According to DFT-PBEsol, a (010) slab of orthorhombic Nb3AsP2 [Fdd2] (7.1 Å slab) has an electron affinity (EA) of 4.21 eV.
According to rev-vdW-DF2, As substituting for Al (next to 1 N) in Al8C3N4 [R-3m] (1 in 24) has a DOS near EF (about ±0.4 eV) of 0.126 states/eV per atom.
According to rev-vdW-DF2, a V_Cu^× center in orthorhombic ordered W0.5Mo1.5CuAl5 [Cmmm] (supercell of 32 atoms) has a DOS near EF (about ±0.4 eV) of 0.203 states/eV per atom.
At the PET-OMat-S (machine-learned potential) level, Hf2Ru6C [Fm-3m] shows a longitudinal acoustic velocity (polycrystalline average) of 5.440 km s⁻¹, a transverse sound velocity vt of the polycrystalline aggregate of 2.783 km s⁻¹ and a Debye temperature ΘD from the average sound velocity of 383.2 K.
According to DFT-r2SCAN, a (11-20) slab of trigonal Cr2SbTe6 [P-31m] (10.5 Å slab) (remark: not the ground state) has a surface energy per unit area of 0.46 J m-2.
According to DFT-r2SCAN, rhombohedral ordered Ta0.5Nb0.5VO3 [R3] has a unit-cell edge length a of 5.134 Å and a lattice parameter c of 14.57 Å.
At the DFT-r2SCAN level, a Fe_Pd center in tetragonal ordered TiPdNiIn0.5Al0.5 [P-4m2] (1 of 8 replaced) shows a substitution energy of 1.11 eV.
At the DFT-r2SCAN level, monoclinic PbGe3SSe3 [Cm] (remark: doubtful: it relaxed to a cell whose proportions differ from the given one's by over 8%) shows a calculated bandgap of 0.64 eV.
At the DFT-HSE06 level, a Zn_In center in wurtzite InAs (1 of 24 replaced) shows a calculated largest energy gap near the Fermi level of 0.491 eV and a calculated gap between the highest occupied and lowest unoccupied levels of 0.000 eV. As measured, InAs (wurtzite, P63mc) has a band gap of 0.48 eV (nanostructure, 10 K, polarized photocurrent spectroscopy).
At the r²SCAN+D3(BJ) level, orthorhombic BeHg3Te4 [Amm2] shows a cell volume per atom of 31.4 Å^3/atom.
At the DFT-r2SCAN level, a V_In^× center (site 1 of 2) in orthorhombic Co3Ni3In2 [Amm2] (supercell of 32 atoms) shows a DOS near EF (about ±0.4 eV) of 0.878 states/eV per atom, a degree of spin polarisation around EF of -55.90 %, a total magnetic moment per cell of 26.46 Bohr magnetons and a highest spin moment of any atom of 2.013 Bohr magnetons.
At the DFT (LDA) level, a (010) slab of monoclinic Sr3Au4Al2 [C2/m] (9.1 Å slab) shows a DOS near EF (about ±0.2 eV) of 0.472 states/eV per atom.